monoclinic aluminum molybdate (Al2Mo3O12) in #14 was studied in revPBE, where its E_f equals -2.2 eV per atom.
Within HSE06, corrected for spin-orbit coupling, Bi2I4O13 in P212121 is found to have a calculated E_gap of 4.1 eV.
Within r2SCAN meta-GGA, antifluorite Li2Se in Fm-3m is found to have a cell volume per atom of 18 Å^3/atom. In experiments on it, the volume is 18.05 Å³/atom (diffraction).
tetragonal lanthanum tetraboride (LaB4) in #127 was studied in HSE06+D3, where its lattice parameter a equals 7.216 Å and its lattice constant c equals 4.130 Å. When LaB4 (P4/mbm) is measured, a = 7.324, c = 4.181 Å (UB4 type, powder, 298 K, X-ray diffraction).
hexagonal AlSc2 in #194 was studied in r2SCAN meta-GGA, where its spin magnetic moment of Sc equals 0.31 μB.
orthorhombic KInTe2O6 in #62 was studied in PBE+D3, where its lattice parameter a equals 13.279 Å, its lattice constant b equals 5.904 Å and its lattice constant c equals 8.264 Å. In the lab, KInTe2O6 (Pnma) shows a = 13.304, b = 5.834, c = 8.251 Å (298 K, diffraction, on the paper's own axes).
beta-palladium hydride was studied in vdW-DF2, where its E_f equals 0.1 eV per atom.
hcp Sc in P63/mmc was studied in B3LYP, where its spin magnetic moment of Sc equals 0.47 μB.
pyrite-type ruthenium disulfide in #205 was studied in r2SCAN meta-GGA, where its calculated minimum direct energy gap equals 1.15 eV. In experiments on it, the smallest direct gap is 1.85 eV.
B2 RhY in #221 was studied in BEEF-vdW, where its spin magnetic moment of Rh equals 0.00 μB.
nickel orthosilicate spinel was studied in HSE06 hybrid DFT, where its calculated E_gap equals 4.9 eV.
spinel V2MnO4 was studied in BEEF-vdW, where its isotropic shear modulus equals 29.4 GPa, its polycrystalline elastic modulus E equals 83.1 GPa, its ν (polycrystalline) equals 0.413, its c11 equals 182 GPa, its c12 equals 149 GPa and its c13 equals 149 GPa.
Within r²SCANh, chalcopyrite CuAlSe2 in I-42d (on the r2SCAN structure) is found to have a calculated E_gap of 2.2 eV. In the lab, it shows a band gap of 2.7 eV (chalcopyrite, direct).
Within BEEF-vdW, K2Si2O5 in Cc is found to have an E_f of -2.5 eV per atom. Experiment gives it a formation enthalpy of -2508.7 kJ/mol, or -2.889 eV/atom (monoclinic, 298 K).
tetragonal AlNaGe in #129 was studied in r²SCAN0, where its calculated minimum direct energy gap equals 0.52 eV.
B2 zirconium cobalt in #221 was studied in B3LYP, where its lattice parameter a equals 3.260 Å. Measurements on it find a = 3.197 Å (B2).
Magnéli phase tetravanadium heptoxide was studied in B3LYP, where its calculated E_gap equals 2.3 eV. Measurements on it find a band gap of 0.15 eV.
Within r²SCAN+D3, La3S4 in I-43d is found to have a cell volume per atom of 24 Å^3/atom. Experimentally, it has a volume of 23.76 Å³/atom (diffraction).
Within HSEsol, orthorhombic Cd3Cs2Te4 in #72 is found to have an E_f of -0.8 eV per atom.
Within optB86b-vdW, antifluorite sodium sulfide in #225 is found to have a c33 of 55.0 GPa, a c44 of 18.0 GPa and a c66 of 18.0 GPa. Experiment gives it a C44 of 21.3 GPa (antifluorite).
Within HSE06 hybrid DFT, Cr5Si3 in I4/mcm is found to have an E_f of 0.0 eV per atom. Experimentally, it has a formation enthalpy of -280 kJ/mol (298 K).
Within r2SCAN meta-GGA, rock-salt YS in Fm-3m is found to have a c44 of 26.4 GPa and a c66 of 26.4 GPa. In the lab, it shows a C44 of 30 GPa.
Within MS2, cubic Bi4Pd3Ce3 in #220 is found to have an E_f of -0.8 eV per atom.
Within r2SCAN meta-GGA, rock-salt vanadium monoxide is found to have a longitudinal velocity of sound of 7.48 km/s and a T_Debye of 617 K. When VO (Fm-3m) is measured, the Debye temperature is 614 K.